First-principles data

DFT-PBEsol predicts that NiZnGa (Pmmm) has a transverse elastic wave velocity in the polycrystal of 2.769 km/s and a Debye temperature derived from elastic moduli of 376.4 K.

PET-OMat-S (machine-learned potential) gives CaZrSb (P4/nmm) a wavenumber of the lowest-lying optical phonon at the Brillouin zone centre (negative if imaginary) of 89.45 cm^-1.

DFT-r2SCAN gives ordered Sc$_{0.25}$In$_{0.25}$Al$_{0.5}$N (C2/m) a CBM effective mass of 0.61 m_0.

SG4 predicts that Cd2GeSiAs4 (I-4) (at 1.5 GPa) (remark: without LO-TO splitting) has a highest optical phonon frequency at Γ of 388 cm^-1.

DFT-HSE06 predicts that Ba2Mg2Se3S (Pmm2) has a formation enthalpy of -1.86 eV atom⁻¹.

OFR2 gives tetragonal La-Pd-Zn-Pb compound LaPdZnPb2 (I-4m2, tetragonal) a formation enthalpy of -0.41 eV atom⁻¹.

DFT-r2SCAN gives NiCu$_{2}$Al$_{3}$ (Cmmm) a λ$_{e}$-ph of 0.217 and a conduction-electron mean free path at 300 K of 25.22 nm.

SevenNet-l3i5 (machine-learned potential) predicts that BaAg$_{2}$SiS$_{2}$Te$_{2}$ (C2) has a mean atomic volume of 28.2 Å3/atom.

DFT-r2SCAN predicts that Ru$_{7}$Rh (Cmm2) has a density of states within about 0.2 eV of the Fermi energy of 0.809 states/eV per atom.

PET-MAD-S 1.6 (machine-learned potential) predicts that PtSO$_{4}$ (I$\bar{4}$) has a bulk modulus B$_{0}$ of 75 GPa.

B1WC predicts that CdMgAsO$_{4}$F (C2/c) has a computed E$_{gap}$ of 4.12 eV.

DFT-PBEsol gives Sr$_{4}$GeSeI$_{2}$ (P2/m) a mean atomic volume of 35.0 Å3/atom.

r2SCAN+rVV10 gives MgPb4S4Se (C2/m) a harmonic mean of the directional hole effective masses of 0.225 m_0.

DFT-PBEsol predicts that MnAlGe (I4mm) has a computed E$_{gap}$ of 0.32 eV. As measured, MnAlGe (P4/nmm) has a band gap of 0 eV (metallic, no gap).

DD-r2SCANH gives Y$_{2}$LuAlO$_{6}$ (R$\bar{3}$) (lattice fixed to that of La$_{2}$LuAlO$_{6}$) a computed E$_{gap}$ of 6.90 eV.

DFT-HSE06 gives Ba2SeH2 (Fmmm) a computed E$_{gap}$ of 3.01 eV.

SevenNet-l3i5 (machine-learned potential) predicts that SrRhO$_{6}$I (P312) has a shear modulus (VRH average) of 38.05 GPa, a Young's modulus E in the Hill approximation of 100.0 GPa, a C$_{11}$ of 176.6 GPa, a C$_{12}$ of 91.63 GPa, a C$_{13}$ of 54.27 GPa and a C$_{33}$ of 102.5 GPa.

PET-MAD-S 1.6 (machine-learned potential) gives SrLaAg$_{2}$Bi$_{2}$ (P$\bar{3}$m1) a shear modulus (VRH average) of 21.63 GPa, a Young's modulus E in the Hill approximation of 55.49 GPa, a C$_{11}$ of 88.43 GPa, a C$_{12}$ of 41.67 GPa, a C$_{13}$ of 25.41 GPa and a C$_{33}$ of 47.58 GPa.

AM05 predicts that MnCr$_{2}$S$_{4}$ (P$\bar{1}$) (lattice fixed to that of MnCr$_{2}$Se$_{4}$) has a maximum atom-resolved spin moment of 4.082 μB. In experiments on unstrained MnCr2S4 (Fd-3m), the ordered moment is 4.7 μB (for Mn, at 4.2 K, by neutron diffraction).

DFT-HSE06 gives Pb$_{2}$Sb$_{2}$O$_{7}$ (C2/m) a formation enthalpy of -1.16 eV atom⁻¹.

WC predicts that Ti$_{6}$HfAl (P$\bar{6}$m2) (+1% (0001) biaxial strain, out-of-plane dimension fixed) has a density of states within about 0.2 eV of the Fermi energy of 0.955 states/eV per atom.

PET-OMat-S (machine-learned potential) gives SnGeSi4 (I-4m2) (-2.25% biaxial strain in the (001) plane, other dimensions held) a ΔE vs. the undeformed cell of 12.69 meV/atom and an avg. in-plane stress (+ = tension) of -4.075 GPa.

HSEsol predicts that Hf$_{2}$WNi (P4/mmm) (lattice fixed to that of Ti$_{2}$WNi) has a wavenumber of the lowest-lying optical phonon at the Brillouin zone centre (negative if imaginary) of 106.7 cm^-1.

SevenNet-0 (machine-learned potential) gives ordered Ba$_{1.5}$Sr$_{0.5}$CoPdN (Fmmm) a shear modulus (VRH average) of 20.97 GPa, a Young's modulus E in the Hill approximation of 56.20 GPa, a highest phonon frequency at q = 0 for the cell used in the calculation of 812.0 cm^-1, a polycrystalline Poisson's ratio ν (Hill average) of 0.340, an isotropic aggregate V$_{P}$ of 3.751 km/s and a transverse elastic wave velocity in the polycrystal of 1.846 km/s.

DFT-r2SCAN predicts that Rb2MnGeS4 (I-42m) (remark: doubtful) has a harmonic mean of the directional hole effective masses of 5.603 m_0.

OFR2 gives IrO$_{2}$ (P4$_{2}$/mnm) a density of states within about 0.2 eV of the Fermi energy of 0.498 states/eV per atom.

RS-DDH gives half-Heusler TiPtGe (F-43m) a computed E$_{gap}$ of 1.26 eV.

DFT-r2SCAN gives Rb$_{2}$InScS$_{4}$ (P2/m) (lattice fixed to that of Rb$_{2}$YScS$_{4}$) a wavenumber of the lowest-lying optical phonon at the Brillouin zone centre (negative if imaginary) of 60.37 cm^-1, a one-third of the trace of the high-frequency dielectric tensor of 5.152 and a static refractive index n(0) averaged over directions of 2.270.

DFT-PBEsol predicts that Y$_{5}$Zn (P4/mmm) has a bulk modulus B$_{0}$ of 46 GPa.

DFT-r2SCAN gives Ta2SiB (P63/mmc) a formation enthalpy of -0.58 eV atom⁻¹.

MS-B86bl predicts that GeP (P-6m2) has a computed E$_{gap}$ of 0.00 eV. Measurements on GeP (C2/m) find a band gap of 0.9 eV.

SCAN predicts that Hf$_{2}$S (P6$_{3}$/mmc) (under uniaxial strain of +2.4% in the [11$\bar{2}$0] direction, other dimensions fixed) has a density of states within about 0.2 eV of the Fermi energy of 0.420 states/eV per atom.